Simulation summary

At the HSE level, Ag2GeS2Te (space group Imm2, No. 44) (+1.5% shear strain between [001] and [100]) shows a computed band gap of 1.1 eV. According to r²SCAN, Sc6Ru3Ir2 (space group Immm, No. 71) has a computed band gap of 0.0 eV. According to HSE, Ti5Cu3 (space group P4/mmm, No. 123) has a computed band gap of 0.0 eV. According to r²SCAN, Fe3B (space group Pnma, No. 62) (+1.5% uniaxial strain along [001], other dimensions held) has a computed band gap of 0.0 eV. According to WC, Pt2CoNiAl6 (space group Pm) has a computed band gap of 0.0 eV. At the HSE level, Sr2IrGe (space group R3m) shows a computed band gap of 0.0 eV. In experiments on unstrained CrB2 (P6/mmm), the band gap is 0 eV (a metal, no gap). According to PBEsol+SOC, AlB2-type CrB2 (space group P6/mmm) (+3% biaxial strain in the (0001) plane, other dimensions held) has a computed band gap of 0.0 eV. Experiment gives Cu3AsS4 (Pmn21) a band gap of 1.24 eV. At the r²SCAN level, Cu3AsS4 (space group Amm2, No. 38) shows a computed band gap of 0.0 eV. According to LDA, VCu3 (space group P63/mmc) has a computed band gap of 0.0 eV. According to rMS-RPBEl, NaAu3HfTe4 (space group P-43m, No. 215) has a computed band gap of 0.6 eV. At the PBEsol+SOC level, Fe3B2 (space group P4/mbm, No. 127) shows a computed band gap of 0.0 eV. According to HSE, Fe7InN2 (space group P4/mmm, No. 123) has a computed band gap of 0.0 eV. According to TPSS, Bi2AsSeCl (space group I-4m2, No. 119) (at 0.5 GPa) has a computed band gap of 0.0 eV. At the GGA-PBEsol level, Cd2Zn3SeSTe3 (space group Cm, No. 8) (Cm order with 56% unlike pairs) (remark: doubtful: the gap is so narrow that the bands may be crossed or inverted) shows a computed band gap of 0.1 eV. At the HSE level, BiTiO3 (space group P6_3/mmc, No. 194) shows a computed band gap of 0.0 eV. At the HSE06+D3 level, C6H10O6 (space group C2, No. 5) shows a computed band gap of 6.2 eV.